tetragonal Sr9HO8 in I4/mmm, (110) surface plane / r²SCAN+rVV10 / surface energy per unit area: 0.5 J m⁻²
NH4In8(PH4)I10 in P-4 / r²SCAN+rVV10 / K0: 15 GPa
orthorhombic InSI in Pnma / r²SCAN+rVV10 / crystallographic density Dx: 4.29 g/cc / decomposition energy ΔEd (compound minus competing phases): 93 meV/atom / E_coh: 3.00 eV per atom [lab value: InSI (tetragonal): density = 4.11 g/cm³ (experimental density, not X-ray)]
orthorhombic FeV3O8 in Amm2 / r²SCAN+U / modulus of rigidity (G): 89 GPa / Young modulus: 227 GPa
tetragonal MgZn4O5 in I-4 / r2SCAN (remark: or more) / smallest vertical gap to the next band up among states near the conduction band edge: 5.00 eV / vertical energy gap from the conduction band edge to the next band up: 5.00 eV
TiNbO3N in P21 / r2SCAN / crystallographic density Dx: 5.50 g/cc / decomposition energy ΔEd (compound minus competing phases): 69 meV/atom / E_coh: 6.66 eV per atom
Ag2BeSiO4 in I-4 / r2SCAN / ΔEf: -1.9 eV per atom
orthorhombic KLiMgSiS4 in Pca2_1 / r²SCAN+rVV10 / cell volume per atom: 22 Å³ per atom
monoclinic ZrSe3 in P2_1/m / HSE06 / theoretical Eg (direct): 1.38 eV
tetragonal B2AsP in P-4m2 / G₀W₀@r²SCAN, with spin-orbit coupling where it matters, at 300 K / valence-band density of states mass from G₀W₀: 0.41 mₑ
CrB-type ZrSi / r2SCAN / cell volume per atom: 18 Å³ per atom [lab value: volume = 17.49 Å³/atom (diffraction)]
rhombohedral LiScPt2Be8 in R3m, temperature: 300 / Boltzmann equation in PET-MAD, on a structure that the potential relaxed and DFT didn't / Tr(κL)/3 at room temperature (BTE, ML interatomic potential): 8.81 W/mK / largest eigenvalue of the κl tensor at room temperature (MLIP + BTE): 9.48 W/mK / min. principal κL (300 K, BTE, MLIP): 7.46 W/mK / κph anisotropy ratio (max/min, 300 K, MLFF + BTE): 1.27 / isotropic average of κl at room temperature in the absence of isotopic disorder (MLFF-based Boltzmann transport calculation): 8.89 W/mK / average phonon broadening relative to mode frequency at room temperature from the BTE with a machine-learning force field: 1.13 %
hexagonal Zr4CN3 in P6_3/mmc / r2SCAN / crystallographic density Dx: 7.07 g/cc / decomposition energy ΔEd (compound minus competing phases): 118 meV/atom / E_coh: 7.22 eV per atom / N(EF): 0.29 per eV per atom
CsSbSe4 in P-1 / r²SCAN+rVV10 / net magnetization: 0.0 Bohr magnetons per atom
rhombohedral Ru4AlSi3 in R-3m / r2SCAN / net magnetization: 0.0 Bohr magnetons per atom
Sr3Se8 in P21/c / r²SCAN+rVV10 / K0: 35 GPa
rhombohedral CdNiO3 in R-3 / r²SCAN+U+rVV10 / K0: 181 GPa
monoclinic Hg2CdS3 in C2 / r2SCAN / crystallographic density Dx: 6.92 g/cc / decomposition energy ΔEd (compound minus competing phases): 25 meV/atom / E_coh: 2.21 eV per atom
tetragonal LaRu2As2 in I4/mmm, (001) surface plane / r2SCAN / work function Φ: 2.2 eV
orthorhombic PbPdO2 in Imma / r2SCAN / crystallographic density Dx: 9.41 g/cc / decomposition energy ΔEd (compound minus competing phases): -5 meV/atom / E_coh: 4.06 eV per atom / N(EF): 0.01 per eV per atom
orthorhombic CoFe2Te3 in Pmmn / r2SCAN / ΔEf: -0.1 eV per atom
zeta-Ti4N3 / r2SCAN / crystallographic density Dx: 5.19 g/cc / decomposition energy ΔEd (compound minus competing phases): 21 meV/atom / E_coh: 6.48 eV per atom / N(EF): 0.50 per eV per atom
rhombohedral AlIrSe3 in R3m, temperature: 300 / r²SCAN+rVV10 / phonon thermal conductivity κph in the direction where it is highest, from the Boltzmann equation with r2SCAN at room temperature: 35.07 W/mK / average LTC at room temperature excluding isotope scattering, from r2SCAN Boltzmann transport calculations: 25.66 W/mK / relative weight of four-phonon processes in the scattering of heat-conducting phonons at room temperature (r2SCAN Boltzmann transport): 5.0 % / mean free path above which phonons carry half of the heat at room temperature (Boltzmann transport, r²SCAN): 103.8 nm / κ_lat along the a axis at room temperature from the phonon Boltzmann equation in r2SCAN: 35.07 W/mK / lattice thermal conductivity along the b axis at room temperature (BTE, r2SCAN): 35.07 W/mK
trigonal SiSe2 in P-3m1, (0001) surface plane / r²SCAN+rVV10 / VBM depth below vacuum: 6.0 eV